When the (100) facet of ZnLiKO2 in C2/m (9.3 Å thick layer) is calculated with MACE-MPA-0 (machine-learned potential), the surface energy is 0.52 J/m2.

When a (110)-oriented film of Al5Cu4Rh (thickness ≈ 9 Å, indexed as {310} in the underlying cubic cell) is calculated with HSE, the density of states within about 0.2 eV of the Fermi level is 0.258 states/eV per atom.

When Pb_Ga (5-fold site) in Ga3CuEu in I4mm (1-in-15 replacement) is calculated with GGA-PBEsol (remark: not the ground state), the substitution energy is 0.90 eV.

We ran r2SCAN+D3(BJ) on neutral Vac_Se (site 4 of 4) in ordered PtSSe0.8Te0.2 in P3m1 (45 atoms per supercell) and found that its density of states within about 0.4 eV of the Fermi level is 0.272 states/eV per atom.

When the (001) facet of HfAs in Cmcm (10.9 Å thick layer) is calculated with BEEF-vdW, the surface energy is 1.86 J/m2.

We ran r2SCAN+D3(BJ)-ATM on Se substituting for I in ZrIBr2 in Amm2 (1 in 8) and found that its substitution energy is -0.19 eV.

When Sn2RhCo3Sc2 in Fmmm is calculated with r²SCAN, the net moment is 0.25 μB/atom.

We ran r²SCAN on Ba2VO4 in P21/c and found that its computed widest gap near the Fermi level is 3.112 eV and its computed gap between filled and empty levels is 0.584 eV.

When N substituting for O (site 2 of 6) in Sc3ZrO6 in P21/m (1 in 24) is calculated with r²SCAN, the lattice constant a is 8.538 Å, the lattice constant b is 3.118 Å, the lattice constant c is 8.729 Å, the mean distance from the doped site to its 4 nearest neighbours is 2.048 Å and the change in volume per atom is 0.232 %.

We ran BLYP+SOC on 1T-TaS2 in P-3m1 and found that its density of states within about 0.4 eV of the Fermi level is 0.482 states/eV per atom.

We ran r2SCAN-L on neutral Vac_K in CoBaKH6 in F-43m (36 atoms per supercell) and found that its net spin moment of the cell is 1 μB and its largest spin moment on one atom is 0.274 μB.

We ran r2SCAN+D3(BJ)-ATM+SOC on AgBa2LiP2 in P-6m2 (remark: doubtful: it includes the strain energy of another functional's geometry) and found that its energy of formation is -1.01 eV/atom.

When Bi2Au6In3Sb in Cm is calculated with SevenNet-l3i5 (machine-learned potential), the shear modulus (Hill average) is 8.94 GPa, the Young's modulus (Hill average) is 25.67 GPa, the highest zone-centre vibration of the computed cell is 132.4 cm⁻¹, the energy of mixing from InAu2Sb and InAu2Bi in the R3m structure is -0.494 meV/atom, the Poisson's ratio (Hill average) is 0.436 and the longitudinal speed of sound in a polycrystal is 2.607 km/s.

We ran GGA-PBEsol on the (100) facet of AlAg8 in I4/mmm (4.3 Å thick layer) (remark: doubtful) and found that its work function is 4.31 eV.

We ran r²SCAN on Au2Pt3 in R-3m and found that its density of states within about 0.2 eV of the Fermi level is 0.942 states/eV per atom.

When the (110) facet of Al5ZnCo4 in P4/mmm (6.0 Å thick layer) is calculated with r²SCAN, the surface energy is 2.02 J/m2.

We ran GGA-PBEsol on HfSc3 in Pmmn and found that its bulk modulus is 70 GPa.

We ran r²SCAN on Ta_In in indium monotelluride in Fm-3m (1-in-16 replacement) and found that its substitution energy is 1.03 eV.

When Ga_Zn (site 3 of 3) in Zn3PBrI2 in Pm (1-in-12 replacement) is calculated with r²SCAN, the net spin moment of the cell is 1 μB and the largest spin moment on one atom is 0.241 μB.

We ran r²SCAN on Al2Ru3Mo in Cmmm and found that its energy of formation is -0.57 eV/atom.

When the (010) facet of CdSr2TeO6 in C2/m (8.6 Å thick layer) is calculated with mBEEF, the computed band gap is 1.77 eV. In experiments on bulk CdSr2TeO6 (P21/c), the band gap is 3.8 eV (powder, diffuse reflectance).

When the (110) facet of MnMoNbTa in F-43m (6.6 Å thick layer) is calculated with r²SCAN, the work function is 4.68 eV.

We ran r²SCAN on the (001) facet of scheelite-type lutetium phosphate (8.2 Å thick layer) and found that its surface energy is 0.89 J/m2.

We ran DFT-LDA on Ga_Si in Al3Ca4Si in Pmm2 (1-in-4 replacement) and found that its density of states within about 0.4 eV of the Fermi level is 0.629 states/eV per atom.